{"formula": "CoMnPd3Pt3", "sg": "#115", "case": "uniaxially strained by -1.2% along [001]", "xc": "GGA-PBE", "V/N [Å3/atom]": 14.8}
{"formula": "GaO3Sc", "sg": "#8", "case": "in the unit cell of InGaO3", "xc": "GGA-PBE", "minimum optical phonon frequency ω_min at the Γ point (imaginary modes negative) [cm^-1]": 86.57}
{"formula": "O2Si", "sg": "#141", "xc": "RPBE", "minimum optical phonon frequency ω_min at the Γ point (imaginary modes negative) [cm^-1]": 330.5}
{"formula": "Ta6C5", "sg": "C2/m", "xc": "r²SCAN", "density [g/cc]": 14.39, "average distance from each atom to its closest neighbor [Å]": 2.156, "unit cell dimension a [Å]": 5.453, "b-axis length [Å]": 9.455, "unit cell dimension c [Å]": 5.447, "conventional-cell β [°]": 109.7}
{"formula": "Cu4LaPd", "sg": "#160", "xc": "PET-OMat-S (machine-learned potential)", "remark": "without LO-TO splitting", "highest optical phonon frequency at Γ [cm^-1]": 264}
{"formula": "Cu3Zn2", "sg": "#166", "xc": "GGA-PBE", "density [g/cc]": 8.197, "average distance from each atom to its closest neighbor [Å]": 2.588, "unit cell dimension a [Å]": 2.645, "unit cell dimension c [Å]": 32.23, "mean distance d_avg of the 12 nearest atoms from the Cu site [Å]": 2.614}
{"formula": "zinc-blende CrSb", "xc": "AM05", "electronic density of states near the Fermi level (within about 0.4 eV) [states/eV per atom]": 0.469, "electron spin polarization in an energy window around EF [%]": 97.74, "largest atomic spin magnetic moment [Bohr magnetons]": 3.434, "experimental value": "CrSb (hexagonal, P63/mmc): ordered moment 2.7 μB (for Cr, neutron diffraction)"}
{"formula": "WSnTe4", "sg": "P3m1", "xc": "rev-vdW-DF2", "formation energy per atom [eV/atom]": 0.12}
{"formula": "SnPtS4", "sg": "P-3m1", "xc": "optB88-vdW", "electron band mass [m_e]": 0.42}
{"formula": "C2P3Zr5", "sg": "#166", "xc": "MACE-MPA-0 (machine-learned potential)", "remark": "without LO-TO splitting", "highest optical phonon frequency at Γ [cm^-1]": 538}
{"formula": "Cr3O8W", "sg": "#6", "xc": "GGA-PBE", "V/N [Å3/atom]": 11.3}
{"formula": "HfO2", "case": "2D slab, both in-plane lattice constants changed by +1.2%", "xc": "GGA-PBEsol", "E_vac − E_CBM [eV]": 3.00}
{"formula": "AlN", "case": "uniaxially strained by +1.2% along [0001]", "xc": "GW (G0W0@PBE)", "calculated minimum direct energy gap [eV]": 5.654, "experimental value": "unstrained AlN (2H, P63mc): band gap 6.2 eV (direct)"}
{"formula": "CoNi3Si4", "sg": "#6", "xc": "GGA-PBEsol", "electronic density of states near the Fermi level (within about 0.2 eV) [states/eV per atom]": 0.265}
{"formula": "zinc-blende ZnS", "sg": "F-43m", "case": "+0.5% uniaxial strain along [110]", "xc": "GW (G0W0@PBE)", "calculated minimum direct energy gap [eV]": 3.104, "experimental value": "unstrained ZnS (β, F-43m): band gap 3.6 eV (0 K)"}
{"formula": "Al2Co", "sg": "#164", "xc": "RPBE", "formation energy per atom [eV/atom]": -0.23}
{"formula": "GeSSe", "sg": "P3m1", "xc": "PET-MAD-S 1.6+D3(BJ) (machine-learned potential)", "V/N [Å3/atom]": 21.1}
{"formula": "Al2HfO6Pb", "sg": "#155", "xc": "MACE-MPA-0 (machine-learned potential)", "remark": "without LO-TO splitting", "highest optical phonon frequency at Γ [cm^-1]": 750}
{"formula": "Co3GaN", "sg": "Pm-3m", "xc": "WC", "electronic density of states near the Fermi level (within about 0.2 eV) [states/eV per atom]": 0.665, "electron spin polarization in an energy window around EF [%]": -21.62, "largest atomic spin magnetic moment [Bohr magnetons]": 0.797}
{"formula": "MoTe4Ti", "sg": "#11", "case": "(001) biaxial strain, ε = -3%", "xc": "PBE+D3(BJ)", "electronic density of states near the Fermi level (within about 0.4 eV) [states/eV per atom]": 0.464, "E(ε) − E(0) [meV/atom]": 16.63, "average in-plane stress (σxx + σyy)/2 (tensile > 0) [GPa]": -3.401}
{"formula": "KLiTe", "sg": "P4/nmm", "case": "+1.5% biaxial strain in the (001) plane", "xc": "DFT-LDA", "electron band mass [m_e]": 0.24}
{"formula": "OPb", "case": "2D slab, in the unit cell of SnO", "xc": "HSE", "calculated electronic band gap [eV]": 3.87}
{"formula": "AlAs4BGa2", "sg": "#6", "xc": "HSE06@PBE", "calculated electronic band gap [eV]": 0.77}
{"formula": "CsRbAgAuCl6", "sg": "F-43m", "xc": "GGA-PBEsol", "V/N [Å3/atom]": 25.9}
{"formula": "CoPt2PdSi4", "sg": "Pm", "case": "+1% biaxial strain in the (100) plane", "xc": "PET-OMat-S (machine-learned potential)", "V/N [Å3/atom]": 14.5}
{"formula": "eta2-AlCu", "case": "(100) biaxial strain, ε = +1.6%", "xc": "EAM (force field)", "E(ε) − E(0) [meV/atom]": 4.684, "average in-plane stress (σxx + σyy)/2 (tensile > 0) [GPa]": 3.237}
{"formula": "Hf2NbZr", "sg": "#25", "xc": "r²SCAN", "V/N [Å3/atom]": 21.5}
{"formula": "BaMnSb2", "sg": "I4/mmm", "case": "+1.5% uniaxial strain along [110]", "xc": "GGA-PBEsol", "largest atomic spin magnetic moment [Bohr magnetons]": 3.633, "E(ε) − E(0) [meV/atom]": 1.462, "uniaxial stress (tension positive) [GPa]": 1.081, "experimental value": "BaMnSb2 (I4/mmm): ordered moment 3.95 μB (for Mn, at 4 K, by neutron diffraction, on a single crystal)"}
{"formula": "CuAlCr4S8", "sg": "F-43m", "xc": "PW91", "remark": "doubtful", "electronic density of states near the Fermi level (within about 0.4 eV) [states/eV per atom]": 0.103, "electron spin polarization in an energy window around EF [%]": 26.57}
{"formula": "Sb4Si3", "sg": "#176", "xc": "PET-OMat-S (machine-learned potential)", "minimum optical phonon frequency ω_min at the Γ point (imaginary modes negative) [cm^-1]": -53.81}
{"formula": "Br12HfWZr2", "sg": "#166", "xc": "GGA-PBEsol", "V/N [Å3/atom]": 34.6}
{"formula": "C2HfSi", "sg": "#160", "xc": "DFT-LDA", "formation energy per atom [eV/atom]": -0.02}